Calculated properties

- MnFe2Pd3Ni6 [Pmm2], +2.4% biaxial strain in the (001) plane: DFT (PBEsol) average volume per atom 12.1 Å3/atom
- Sn5C3 [Cm, monoclinic]: DFT (PBEsol) average volume per atom 20.0 Å3/atom
- clinoenstatite (MgSiO3) [P21/c], -1.6% biaxial strain in the (010) plane: r2SCAN meta-GGA average volume per atom 10.2 Å3/atom [experimental value: unstrained MgSiO3 (P21/c): volume = 10.39 Å³/atom (diffraction)]
- GaAlP2 [P-4m2, tetragonal]: DFT-LDA average volume per atom 19.9 Å3/atom
- Ni3Y2AsCl [R3m, rhombohedral]: DFT (PBE) average volume per atom 18.0 Å3/atom
- SnPbO3 [Amm2, orthorhombic]: MACE-MPA-0 (machine-learned potential) average volume per atom 14.3 Å3/atom [experimental value: SnPbO3 (Fd-3m): volume = 15.39 Å³/atom (diffraction)]
- NiPtGe2 [P2_1/m, monoclinic], (001) biaxial strain, ε = +1.5%: MACE-MPA-0 (machine-learned potential) average volume per atom 15.6 Å3/atom
- ZnMgO2 [R-3m, rhombohedral], (0001) biaxial strain, ε = -1.5%: PBE+D3(BJ) average volume per atom 9.4 Å3/atom
- CdPbSSe [R3m, rhombohedral], (0001) biaxial strain, ε = +3%: r²SCAN+rVV10 average volume per atom 25.4 Å3/atom
- Mo, initial structure: BCC: spline MEAM (force field) average volume per atom 15.9 Å3/atom [experimental value: volume = 15.58 Å³/atom (diffraction)]
- NiTaSi [F-43m, cubic]: DFT-LDA average volume per atom 14.5 Å3/atom
- Al6NiCoRu [P3m1, trigonal]: DFT (PBEsol) average volume per atom 15.4 Å3/atom
- BAs [P6_3/mmc, hexagonal]: GFN1-xTB (tight binding) average volume per atom 17.1 Å3/atom [experimental value: BAs (F-43m): volume = 13.63 Å³/atom (diffraction)]
- Ti2CN [P-3m1, trigonal]: r2SCAN meta-GGA average volume per atom 9.9 Å3/atom
- SnGeO4 [P321, trigonal], under an applied pressure of 2 GPa: r2SCAN meta-GGA average volume per atom 19.4 Å3/atom
- Sc5GaN6 [P-6m2, hexagonal], +3% [0001] uniaxial strain: DFT-LDA average volume per atom 12.6 Å3/atom
- Pb4C3Ge [P-4m2, tetragonal], (001) biaxial strain, ε = +3%: PET-OMAD-S (machine-learned potential) average volume per atom 21.7 Å3/atom
- rock-salt HfN [Fm-3m]: AM05 average volume per atom 11.3 Å3/atom [experimental value: volume = 11.53 Å³/atom (diffraction)]
- TiHfSi2 [Cmmm, orthorhombic]: PET-MAD-S 1.6 (machine-learned potential) average volume per atom 16.0 Å3/atom
- AlPN2 [R3m, rhombohedral]: DFT-LDA average volume per atom 10.1 Å3/atom
- Ge5C7 [P3m1, trigonal]: DFT (PBE) average volume per atom 11.8 Å3/atom
- Ca2In2O5 [Ima2], +1% biaxial strain in the (001) plane: DFT (PBE) average volume per atom 14.8 Å3/atom
- Sn3S5Se [P3m1, trigonal]: PET-OMat-S+D3(BJ) (machine-learned potential) average volume per atom 23.2 Å3/atom
- Ge5SiN8 [R-3m, rhombohedral], -1.2% [1-100] uniaxial strain: DFT (PBEsol) average volume per atom 9.6 Å3/atom